Computed values

Crystal	Space group	System	Method	Volume [Å³ per atom]	measured
Na$_{2}$VO(SO$_{4}$)$_{2}$	Cc	-	r²SCAN+U+rVV10	12.9	-
Sr$_{4}$N$_{2}$S	Pnma	-	r²SCAN	22.7	-
TiMoN3	C2/m	-	r²SCAN	10.2	-
Mg$_{2}$SnPBr$_{3}$	P-3m1	-	r²SCAN+rVV10	27.1	-
chalcopyrite CuAlS2	I-42d	-	r²SCAN+rVV10	18.2	volume 18.57 Å³/atom (diffraction)
MgHfMn$_{2}$	P1	-	r²SCAN	17.6	-
MnFeSe$_{2}$I	P2$_{1}$/c	-	r²SCAN+rVV10	25.2	-
LaFe$_{4}$Si$_{2}$	R-3m	-	r²SCAN	15.8	-
Mn$_{4}$AgAl$_{3}$	P4/mmm	-	GGA-PBEsol	12.4	-
BaNi$_{2}$TiO$_{6}$	C2/m	-	r²SCAN+U	11.6	-
Y2MoO5	Pnma	-	r²SCAN	13.9	-
NaCa$_{2}$Nb$_{4}$S$_{14}$	P-1	spin-unpolarized	r²SCAN	22.6	-